Calculated properties

PET-OMat-S (machine-learned potential) gives 4H-Ge (P63/mmc) a frequency of the lowest Γ-point optical mode (negative values denote imaginary frequencies) of 47.14 cm-1.

PBEsol predicts that Ga6PN5 (P31m) has a frequency of the lowest Γ-point optical mode (negative values denote imaginary frequencies) of 120.1 cm-1 and a mean clamped-ion dielectric constant of 7.073.

RPBE gives SnHgZnTe3 (Cm) a calculated direct band gap of 1.114 eV.

PET-OMat-S+D3(BJ) (machine-learned potential) gives B2NAs (Amm2) a heat of formation of 0.14 eV/atom.

PBE gives chalcopyrite copper indium diselenide (uniaxially strained by +2.25% along [110], zero transverse strain) a strain energy Es of 3.271 meV per atom and a uniaxial stress σ (positive in tension) of 1.893 GPa.

HSE06@PBE gives a two-dimensional (2D) nanosheet of In2SeS (in-plane εxx = εyy = -1.5%) (remark: doubtful) an electron affinity χ of 3.94 eV.

Experimentally, InTe (I4/mcm) has a formation enthalpy of -17.2 kcal/mol (298 K). PBE predicts that tetragonal indium monotelluride has a heat of formation of -0.39 eV/atom.

GW (G0W0@PBE) predicts that InZnSiN3 (Cc) has a calculated direct band gap of 2.983 eV.

As measured, WMoS2Se2 (alloy, P63/mmc) has an optical gap of 1.74 eV (nanostructure, UV-Vis absorbance). PBEsol+D3(BJ)-ATM gives WMoS2Se2 (P-6m2) (biaxially strained by -1% in the (0001) plane) a calculated band gap Eg of 0.66 eV.

r²SCAN gives alpha-ThSi2-type lanthanum disilicide ([110]–[001] shear strain: +2.25%) an average nearest-neighbor distance ⟨dNN⟩ of 2.597 Å, a d_min(Si–first shell) of 2.333 Å and a first-shell Si bond distance (max.) of 2.455 Å.

Measurements on GeS (Pnma) find a band gap of 1.6 eV. HSE06@PBE gives orthorhombic germanium monosulfide a calculated band gap Eg of 1.66 eV.

Measurements on HgSe (zinc blende, F-43m) find a bulk modulus of 51.6 GPa (high-pressure elastic constant measurement). PET-OMAD-S (machine-learned potential) predicts that wurtzite mercury selenide has a bulk modulus K of 49 GPa.

PET-OMat-S (machine-learned potential) predicts that manganese chromite (MnCr2O4) (I4_1md) (remark: doubtful; without LO-TO splitting) has a highest Γ-point phonon frequency of 641 cm-1.

PBEsol predicts that ThMnSe3 (Cmcm) (remark: not the ground state) has a net spin moment of 0.96 μB per atom.

optB88-vdW gives InBNP (P3m1) a calculated band gap Eg of 0.00 eV.

LAK gives InAl2N3 (Cc) (biaxially strained by -0.75% in the (010) plane) a conduction-band effective mass of 0.28 m_e.